First-principles data

With r2SCAN, we obtain for AlB2-type HoB$_{2}$ (+2% biaxial strain in the (0001) plane) a calculated band-gap energy of 0.00 eV.
Measurements on GaAl2N3 (alloy, P63mc) find a band gap of 4.87 eV (film, optical transmittance and reflectance). Calculations on GaAl$_{2}$N$_{3}$ in No. 156 with PBE yield a calculated band-gap energy of 2.78 eV.
Calculations on HFeO$_{2}$ in No. 15 with LDA yield a calculated band-gap energy of 0.40 eV.
With PBE0, we obtain for ordered CdSnS$_{1.5}$Se$_{0.5}$ in No. 8 a calculated band-gap energy of 1.20 eV.
In the lab, CuGa0.5Al0.5O2 (alloy, R-3m) shows a band gap of 2.84 eV (optical absorption). Calculations on ordered CuGa$_{0.5}$Al$_{0.5}$O$_{2}$ in No. 164 with HSE06 yield a calculated band-gap energy of 2.91 eV.
Experiment gives TlBiS2 (R-3m) a band gap of 0.4 eV. With GW (G0W0 from PBEsol), we obtain for TlBiS$_{2}$ in No. 166 a calculated band-gap energy of 0.82 eV.
Calculations on T2-MgAl2C2 in P-3m1 with HSE06@PBE yield a calculated band-gap energy of 2.46 eV.
With rev-vdW-DF2, we obtain for ordered W$_{0.75}$Mo$_{0.25}$SSe in No. 25 (at 1 GPa) a calculated band-gap energy of 0.69 eV.